First-principles data

rhombohedral CdHgSSe (R3m) | DFT-LDA | volume: 25.9 Å³/atom
orthorhombic MoCr2Ge6 (C222) | DFT (PBE) | volume: 14.5 Å³/atom
tetragonal Sr2NbTiO6 (P4/mmm) | MACE-MPA-0 (machine-learned potential) | volume: 13.0 Å³/atom
zinc telluride | DFT (PBE) | volume: 29.3 Å³/atom; vs measured: volume 28.22 Å³/atom (diffraction)
orthorhombic NiGe (Pnma) | SevenNet-l3i5 (machine-learned potential) | volume: 13.6 Å³/atom; vs measured: volume 13.40 Å³/atom (diffraction)
trigonal titania (P3221) | WC | volume: 19.6 Å³/atom; vs measured: TiO2 (P42/mnm): volume 10.41 Å³/atom (diffraction)
TiCo3Al2 (Pmma) | MACE-MPA-0 (machine-learned potential) | volume: 12.1 Å³/atom
TiTaO4 (Cmmm) | MACE-MPA-0 (machine-learned potential) | volume: 11.4 Å³/atom
HfTiN (Cmmm) | MACE-MPA-0 (machine-learned potential) | volume: 14.0 Å³/atom
monoclinic In2Al2BAs5 (Cm) | PET-MAD-S 1.6+D3(BJ) (machine-learned potential) | volume: 22.4 Å³/atom
rhombohedral GaInO3 (R-3) | SevenNet-0 (machine-learned potential) | volume: 11.6 Å³/atom; vs measured: GaInO3 (P63/mmc): volume 11.42 Å³/atom (diffraction)
tetragonal PtNi2 (I4/mmm) | EAM (force field) | volume: 11.8 Å³/atom
rhombohedral CdHg3Zn4Se8 (R3m) | Stillinger-Weber (force field) | volume: 25.2 Å³/atom
NaCl-type magnesium selenide | DFT (PBE) | volume: 20.8 Å³/atom
zinc(II) selenide | r2SCAN meta-GGA | volume: 22.7 Å³/atom; vs measured: volume 22.55 Å³/atom (diffraction)
HfTiO4 (Pc) | MACE-MPA-0 (machine-learned potential) | volume: 11.1 Å³/atom
cubic TiFe (Pm-3m) | EAM (force field) | volume: 14.1 Å³/atom; vs measured: volume 13.18 Å³/atom (diffraction)
TiMoAl4 (P2/m) | DFT (PBE) | volume: 15.6 Å³/atom
monoclinic ordered Ge0.5Si0.5O2 (P21) | DFT (PBEsol) | volume: 14.7 Å³/atom
orthorhombic ordered In0.4Al0.6As (Imm2) | DFT (PBEsol) | volume: 24.8 Å³/atom
rhombohedral NaLiTaVO6 (R3) | DFT-LDA | volume: 10.2 Å³/atom
orthorhombic ordered Na0.5K0.5Cl (Cmcm) | PET-MAD-S 1.6 (machine-learned potential) | volume: 28.6 Å³/atom
cubic Sr2ZrTiO6 (Fm-3m) | PET-OMAD-S (machine-learned potential) | volume: 12.9 Å³/atom
hexagonal trilithium bismuthide (P63/mmc) | PET-MAD-S 1.6 (machine-learned potential) | volume: 20.9 Å³/atom
cubic NaAg3I4 (P-43m) | DFT (PBE) | volume: 38.4 Å³/atom
Mg2ZnPd (Fm-3m) | MACE-MPA-0 (machine-learned potential) | volume: 16.7 Å³/atom
GaAlSe3 (Cc) | MACE-MPA-0 (machine-learned potential) | volume: 25.9 Å³/atom
GaAl2PAs2 (Imm2) | DFT (PBE) | volume: 22.6 Å³/atom
orthorhombic Ta2TiC3 (Immm) | PET-MAD-S 1.6 (machine-learned potential) | volume: 10.8 Å³/atom
α-Ga2O3 (R-3c) | r2SCAN meta-GGA | volume: 9.7 Å³/atom; vs measured: Ga2O3 (C2/m): volume 10.44 Å³/atom (273 K, diffraction)
zinc-blende AlAs (F-43m) | PW91 | volume: 23.5 Å³/atom; vs measured: volume 22.67 Å³/atom (diffraction)
Sc2Ta2Al3GaSi4 (C2) | PET-OMAD-S (machine-learned potential) | volume: 16.0 Å³/atom